VMo2CrN4 (space group P-6m2) was studied in GGA-PBE, where its N(E) within ~0.2 eV of EF equals 0.458 states/eV per atom.
ordered Hf0.75Ti0.25O2 (space group Pmm2) was studied in GGA-PBEsol, where its reciprocal of the direction-averaged inverse hole effective mass equals 1.563 m₀.
Within GGA-PBE, CaCdFe4O8 (space group R3m) (on the lattice of CaZnFe4O8) is found to have a N(E) within ~0.4 eV of EF of 0.514 states/eV per atom, a near-EF spin polarization of -23.70 % and a largest local magnetic moment (spin contribution) of 3.431 μB.
Within HSE03, Mo3TlTe3 (space group P63/m) (uniaxially strained by -1.5% along [11-20]) is found to have a calculated VBM–CBM gap of 0.00 eV.
Within GGA-PBEsol, wurtzite boron phosphide (space group P63mc) (remark: doubtful: it includes the strain energy of another functional's geometry) is found to have a total energy with respect to the P63/mmc structure of -452.4 meV atom⁻¹.
Within GGA-PBEsol, thallium hexafluorosilicate (space group Fm-3m) is found to have a V/N of 16.6 Å³ per atom.
Within PET-MAD-S 1.6+D3(BJ) (machine-learned potential), In4Te2SeS (space group P3m1) (+0.75% biaxial strain in the (0001) plane) is found to have an E_strain of 0.781 meV atom⁻¹ and a half-trace of the in-plane stress tensor (compression negative) of 0.529 GPa.
ordered GeS0.5Se1.5 (space group C2) (biaxially strained by +1% in the (100) plane) was studied in GGA-PBE, where its calculated minimum direct energy gap equals 1.859 eV.
Sc2InGaO6 (space group Cm) was studied in r2SCAN meta-GGA (remark: doubtful: it includes the strain energy of another functional's geometry), where its formation energy from the elements equals -2.80 eV/atom.
Within GGA-PBE, tungsten trioxide (space group Pm-3m) ([110] axis strained by -3%, remaining dimensions unchanged) is found to have a uniaxial stress (tension positive) of -12.71 GPa.
Gd4Ni2PtC5 (space group C2/m) was studied in PBE+U, where its unit-cell edge length a equals 11.47 angstrom, its b lattice parameter equals 3.900 angstrom, its c equals 9.338 angstrom and its β (conventional cell) equals 114.2 deg.
SrAgSi3 (space group I4mm) was studied in PET-MAD-S 1.6 (machine-learned potential), where its V/N equals 19.7 Å³ per atom.
In the lab, WSi2 (I4/mmm) shows a highest zone-centre phonon of 450 cm⁻¹ (film, Raman scattering). Within r2SCAN meta-GGA, beta-tungsten disilicide (biaxially strained by -1% in the (11-20) plane) (remark: without LO-TO splitting) is found to have a highest Γ-point phonon frequency of 436 cm-1.
Within DFT-LDA, AgInCl4 (space group C2/m) (remark: without LO-TO splitting) is found to have a highest Γ-point phonon frequency of 292 cm-1.
Zn3SSeTe (space group P3m1) was studied in MACE-MPA-0 (machine-learned potential), where its V/N equals 24.4 Å³ per atom.
ordered SrHf0.5Ti0.5O3 (space group Fm-3m) was studied in GGA-PBEsol, where its reciprocal of the direction-averaged inverse hole effective mass equals 1.164 m₀.
NbMo3 (space group Pm-3m) was studied in TPSS (remark: without LO-TO splitting), where its highest Γ-point phonon frequency equals 260 cm-1.
HfZr2N3 (space group P-3m1) (biaxially strained by +1% in the (0001) plane) was studied in GGA-PBE, where its V/N equals 12.1 Å³ per atom.
ordered Ga0.75Al0.25Sb (space group R3m) (shear strain of +2.25% between the [0001] and [1-100] directions) was studied in DFT-LDA, where its calculated VBM–CBM gap equals 0.15 eV.
A sheet of BiSbS3 (+3% biaxial strain in its plane) was studied in HSE06@PBE, where its calculated VBM–CBM gap equals 1.15 eV.
Within optB88-vdW, 1T-hafnium diselenide (space group P-3m1) (biaxially strained by +0.8% in the (0001) plane) is found to have a V/N of 25.7 Å³ per atom.
Within PW91, a two-dimensional crystal of tin disulfide is found to have a calculated VBM–CBM gap of 1.52 eV.
Mg6SSe5 (space group Cm) was studied in PBE0, where its calculated VBM–CBM gap equals 4.27 eV.
Within HSE06@PBE, SnGeSiS6 (space group P2) is found to have a calculated minimum direct energy gap of 2.110 eV.